Simulation summary

Compound  Symmetry  Case  Method  Remark  Result  observed
orthorhombic-I hafnium dioxide  Pbca, #61  -  DFT (PBEsol)  -  computed smallest direct gap 4.484 eV  HfO2 (phase not stated): smallest direct gap 5.9 eV
Cu2BiSbS2H4  Amm2  -  DFT (PBEsol)  -  formation energy 0.24 eV per atom  -
lutetium triiodide  P6_3/m, #176  -  v2-sregTM  -  computed smallest direct gap 2.512 eV  LuI3 (R-3): band gap 4.2 eV
RbLiHgSe2  I-4m2  -  vdW-DF3-opt2  -  volume 26.6 Å³ per atom  -
Ca2Cu2Zn  Immm  on the lattice of Ca2Ru2Zn  r2SCAN meta-GGA  -  mean distance to the nearest neighbour 2.699 Å; mean distance from the Cu site to its 4 nearest neighbours 2.504 Å  -
CsCl-type strontium monotelluride  Pm-3m, #221  external pressure of 2 GPa  TPSS  -  computed band gap 0.42 eV  SrTe (Fm-3m) at ambient pressure: smallest direct gap 3.6 eV (optical spectroscopy)
TiNi2Si3  I4/mmm, #139  -  PET-OMat-S (machine-learned potential)  -  shear modulus (Hill average) 76.32 GPa; Young's modulus (Hill average) 196.1 GPa; elastic constant C11 246.5 GPa; elastic constant C12 60.70 GPa; elastic constant C13 121.6 GPa; elastic constant C33 294.7 GPa  -
Ga4Se3S  Cm, #8  -  HSE06@PBE  -  computed smallest direct gap 1.895 eV  -
GdHO2  P2_1/m, #11  -  PBEsol+SOC  -  magnetic moment 1.74 μB per atom  -
Y3Ni4Ge4  Immm, #71  -  OFR2  -  density of states within about 0.4 eV of the Fermi level 0.594 states/eV per atom  -
La2Y3ScO9  P3m1  -  r2SCAN meta-GGA  -  computed smallest direct gap 3.835 eV  -
Ni3AuIn2  P6/mmm, #191  -1.6% isotropic strain within the (0001) plane  TPSS  -  computed band gap 0.00 eV  -
Ca3STe2  P-3m1, #164  -  AM05  -  formation energy -1.74 eV per atom  -
MnPdNi6  P-6m2  -  PET-OMat-S (machine-learned potential)  -  bulk modulus 183 GPa  -
NbMo3SSe7  P3m1, #156  (0001) in-plane biaxial strain of +1.6%, no out-of-plane cell relaxation  r2SCAN+rVV10  -  density of states within about 0.4 eV of the Fermi level 0.219 states/eV per atom; energy relative to the unstrained cell 7.355 meV/atom; mean in-plane stress, positive in tension 3.460 GPa  -
Cr2Ir3Pt3  Fmmm  -  DFT (PBEsol)  -  volume 13.9 Å³ per atom  -
Co3RuNi4Si4  Cc, #9  -  r2SCAN meta-GGA  -  density 7.938 g/cm³; mean distance to the nearest neighbour 2.286 Å; lattice constant a 7.346 Å; lattice constant b 10.20 Å; lattice constant c 7.885 Å; β of the conventional cell 117.7 °  -
C20H20S2  P-1, #2  external pressure of 0.5 GPa  HSE06+D3  -  computed smallest direct gap 3.477 eV  -
NaBaAgHfS4  P-421m  -  HSE06 hybrid DFT  -  volume 26.0 Å³ per atom  -
scandium orthoniobate  P-4m2, #115  using the YNbO4 cell parameters  MGGAC  doubtful  electron effective mass 0.71 electron masses  -
CH4N2Se  P2_1/c, #14  -  rVV10  -  volume 12.7 Å³ per atom  -
Co4Pd4Ni  I4/mmm, #139  -  DFT (PBEsol)  -  magnetic moment 1.04 μB per atom  -
L12 CrPd3  -  -  mBEEF  -  density of states within about 0.4 eV of the Fermi level 1.060 states/eV per atom; largest spin moment on one atom 3.563 μB  -
KF  Fm-3m  -  PBE0  -  computed smallest direct gap 9.092 eV  band gap 11.0 eV (NaCl structure, approximate value)